First-principles data

| Compound | Space group | System | Functional | Result | observed |
|---|---|---|---|---|---|
| SnHgAg₂SeS₃ | #8 | - | GW (G₀W₀@HSE06) | calculated direct gap Eg^dir 1.18 eV; calculated band-gap energy (incl. SOC) 1.18 eV; calculated smallest direct gap including spin–orbit coupling (SOC) 1.18 eV | - |
| HgAg₂GeS₄ | #7 | - | GW (G₀W₀@r²SCAN) | calculated direct gap Eg^dir 1.72 eV; calculated band-gap energy (incl. SOC) 1.69 eV; calculated smallest direct gap including spin–orbit coupling (SOC) 1.69 eV | - |
| V₂ScO₆ | #8 | - | GW (G₀W₀@r²SCAN) | calculated direct gap Eg^dir 1.17 eV; calculated band-gap energy (incl. SOC) 1.14 eV; QP weight at the VBM 0.59; quasi-particle pole strength at the conduction band bottom 0.62 | - |
| InMnCeCl₆ | #163 | - | hybrid DFT (HSE06) | calculated direct gap Eg^dir 4.00 eV | - |
| Cu2BeGeTe4 | I-4 | - | GW (G₀W₀@HSE06) | calculated direct gap Eg^dir 1.26 eV | - |
| rutile TiO2 | P42/mnm | on the r2SCAN structure | G₀W₀@r²SCAN | calculated direct gap Eg^dir 3.20 eV | smallest direct gap 3.2 eV (rutile) |
| BaV₂O₈Se | #62 | on the r2SCAN structure | evGW0 | calculated direct gap Eg^dir 3.93 eV | band gap 2.13 eV (powder, UV-vis diffuse reflectance) |
| Cu2MoO4 | Fd-3m | - | GW (G₀W₀@r²SCAN) | calculated direct gap Eg^dir 1.39 eV; QP weight at the VBM 0.57; quasi-particle pole strength at the conduction band bottom 0.68; calculated band-gap energy (incl. SOC) 1.36 eV; calculated smallest direct gap including spin–orbit coupling (SOC) 1.36 eV | - |
| CdAg₂GeTe₄ | #82 | - | GW (G₀W₀@r²SCAN) | calculated direct gap Eg^dir 0.88 eV; calculated band-gap energy (incl. SOC) 0.68 eV; calculated smallest direct gap including spin–orbit coupling (SOC) 0.68 eV | - |
| BaSrAg2As2 | P-3m1 | - | GW (G₀W₀@HSE06) | calculated direct gap Eg^dir 0.77 eV; calculated band-gap energy (incl. SOC) 0.72 eV; calculated smallest direct gap including spin–orbit coupling (SOC) 0.72 eV | - |
| Sr2MnNbO6 | I4/m | - | r²SCAN+U | calculated direct gap Eg^dir 1.43 eV | - |
| In₂La₂BaSe₇ | #55 | on the r2SCAN+rVV10 structure | HLE17 | calculated direct gap Eg^dir 1.22 eV | - |
| VNa₃B₆O₁₃ | #19 | on the r2SCAN structure | G₀W₀@HSE06 | calculated direct gap Eg^dir 6.80 eV | - |
| AlInCu₂Se₄ | #82 | - | GW (G₀W₀@r²SCAN) | calculated direct gap Eg^dir 1.48 eV; calculated band-gap energy (incl. SOC) 1.45 eV; calculated smallest direct gap including spin–orbit coupling (SOC) 1.45 eV | - |
| ZrCuCsS₃ | #63 | on the r2SCAN structure | G₀W₀@PBE | calculated direct gap Eg^dir 1.77 eV | band gap 1.42 eV (diffuse reflectance) |
| AgAsSe₂ | #166 | - | GW (G₀W₀@HSE06) | calculated direct gap Eg^dir 1.19 eV; calculated band-gap energy (incl. SOC) 0.39 eV; calculated smallest direct gap including spin–orbit coupling (SOC) 1.17 eV | AgAsSe2 (rocksalt (B1), Fm-3m): band gap 0.9 eV |
| Ca2NbO4 | Pbam | - | DFT (r2SCAN) | calculated direct gap Eg^dir 0.98 eV | - |
| rhodium(III) sulfide | #60 | on the r2SCAN structure | evGW0 | calculated direct gap Eg^dir 0.84 eV | band gap 0.8 eV (orthorhombic, thermal gap) |
| Pt2Se3S | P-3m1 | - | GW (G₀W₀@HSE06) | calculated direct gap Eg^dir 0.92 eV | - |
| BeAg₂GeO₄ | #82 | - | GW (G₀W₀@r²SCAN) | calculated direct gap Eg^dir 3.21 eV; QP weight at the VBM 0.76; quasi-particle pole strength at the conduction band bottom 0.82; calculated band-gap energy (incl. SOC) 2.83 eV; calculated smallest direct gap including spin–orbit coupling (SOC) 3.14 eV | - |
| SrCu2O4 | I41/a | - | GW (G₀W₀@r²SCAN) | calculated direct gap Eg^dir 1.78 eV; QP weight at the VBM 0.64; quasi-particle pole strength at the conduction band bottom 0.66; calculated band-gap energy (incl. SOC) 1.78 eV; calculated smallest direct gap including spin–orbit coupling (SOC) 1.78 eV | - |
| InCu₂BS₄ | #82 | - | GW (G₀W₀@r²SCAN) | calculated direct gap Eg^dir 2.43 eV; calculated band-gap energy (incl. SOC) 2.40 eV; calculated smallest direct gap including spin–orbit coupling (SOC) 2.40 eV | - |
| MoV₂O₈ | #12 | - | GW (G₀W₀@HSE06) | calculated direct gap Eg^dir 1.66 eV; QP weight at the VBM 0.71; quasi-particle pole strength at the conduction band bottom 0.78; calculated band-gap energy (incl. SOC) 0.73 eV; calculated smallest direct gap including spin–orbit coupling (SOC) 1.65 eV | - |
| Cu4TiS4 | I-42m | - | GW (G₀W₀@r²SCAN) | calculated direct gap Eg^dir 2.57 eV; QP weight at the VBM 0.70; quasi-particle pole strength at the conduction band bottom 0.71; calculated band-gap energy (incl. SOC) 2.29 eV; calculated smallest direct gap including spin–orbit coupling (SOC) 2.53 eV | - |
| Mn2FeO4 | C2/c | - | hybrid DFT (HSE06) | calculated direct gap Eg^dir 2.24 eV | - |
| α-silver orthovanadate | - | on the r2SCAN structure | G₀W₀@r²SCAN, plus r²SCAN's shift by spin-orbit coupling | calculated direct gap Eg^dir 2.58 eV | - |
| chalcopyrite AgInSe2 | I-42d | on the r2SCAN+rVV10 structure | G₀W₀@r²SCAN, plus r²SCAN's shift by spin-orbit coupling | calculated direct gap Eg^dir 1.05 eV | band gap 1.18 eV |
| ScCeRb₂Se₄ | #10 | - | hybrid DFT (HSE06) | calculated direct gap Eg^dir 2.55 eV | - |
| V₂ZnBa₂O₈ | #14 | on the r2SCAN structure | G₀W₀@PBE | calculated direct gap Eg^dir 5.66 eV | - |
| TiGe2O6 | C2/c | - | GW (G₀W₀@r²SCAN) | calculated direct gap Eg^dir 5.88 eV; calculated band-gap energy (incl. SOC) 5.82 eV; calculated smallest direct gap including spin–orbit coupling (SOC) 5.88 eV | - |
| V₂RhAg₂Se₆ | #2 | - | hybrid DFT (HSE06) | calculated direct gap Eg^dir 1.44 eV | - |
| AuSbO3 | C2/m | - | GW (G₀W₀@HSE06) | calculated direct gap Eg^dir 1.66 eV | - |